Calculated properties

| Formula | Symmetry | System | experiment | Theory | Remark | Result |
|---|---|---|---|---|---|---|
| indium orthoniobate | P2/c | -2% biaxial strain in the (001) plane | unstrained InNbO4 (P2/c): volume 11.96 Å³/atom (diffraction) | PET-MAD-S 1.6 (machine-learned potential) | - | mean atomic volume 11.8 Å3/atom |
| InAuS2 | P42/m | - | - | hybrid DFT (HSE06) | - | mass density 4.595 g/cm³; average nearest-neighbour interatomic distance 2.351 Å; c lattice constant 6.781 Å; ⟨d⟩ from the In site to its 4 NNs 2.506 Å |
| TaRhCo2 | P4/mmm | -2% biaxial strain in the (100) plane | - | DFT-LDA | - | electronic DOS in a window of about ±0.2 eV centered on the Fermi energy 0.893 states/eV per atom; average vF 3.027 10⁵ m/s |
| elemental selenium | P3121 | - | - | DFT (r2SCAN) | doubtful: it relaxed to a cell whose proportions differ from the given one's by over 8% | lowest optical phonon frequency at Γ (imaginary shown as negative) 92.63 cm^-1 |
| Zr2Co2Sn | P4/mbm | +3% uniaxial strain along [001] | - | DFT (r2SCAN) | - | mean atomic volume 16.9 Å3/atom |
| Ba2GeSe2S2 | P21/m | - | - | DFT (PBEsol) | doubtful | directionally averaged hole effective mass (harmonic mean) 0.365 m_e |
| C2N2Se4 | P21/c | - | - | PET-MAD-S 1.6+D3(BJ) (machine-learned potential) | without LO-TO splitting | top zone-centre optical mode 2142 cm^-1 |
| SrZnF4 | I41/a | - | - | SevenNet-l3i5 (machine-learned potential) | - | ΔHf -3.17 eV atom⁻¹ |